First-principles data

PbFCl-type BaFI by HSE06@PBE → theoretical band gap 5.0 eV
AgSbSe in Pnma by MS-PBEl → theoretical band gap 0.0 eV
Ba2ZrNbO6 in P4/mmm, (1,1) superlattice by DFT (PBEsol) → theoretical band gap 0.0 eV
Cu3Au-type Pd3Pb by DFT-LDA → theoretical band gap 0.0 eV
HfGeN2O in I4mm by HSE06 hybrid DFT → theoretical band gap 1.2 eV
HfInN2 in P4/mmm, (3,3) superlattice by HSE06 hybrid DFT → theoretical band gap 0.0 eV
BaSrCaMgCd2Sb2As2 in Cm, 1 + 1 superlattice by HSE06 hybrid DFT → theoretical band gap 0.8 eV
MgGeSb2 in I-42d by HSE06 hybrid DFT → theoretical band gap 0.9 eV
AgGaSeS in Pmm2, (1,1) superlattice by optPBE-vdW → theoretical band gap 0.0 eV [expt.: AgGaSeS (alloy, I-42d): band gap = 2.33 eV (nanostructure, UV-vis absorption edge extrapolation)]
Cu2PdAuSn2 in P4/nmm, 2 + 2 superlattice by HSE03+SOC → theoretical band gap 0.0 eV
quaternary Heusler MnFeCoGa in F-43m, (1,1) superlattice by r2SCAN meta-GGA → theoretical band gap 0.0 eV
silicon disulfide, two-dimensional crystal, bilayer, 180° twist, S on top of S by DFT-LDA → theoretical band gap 1.2 eV